Computed values

HSEsol gives monoclinic CdSiO3 a calculated VBM–CBM gap of 4.42 eV. When it is measured, the band gap is 5.1 eV (powder, 10 K, synchrotron UV-VUV luminescence excitation edge).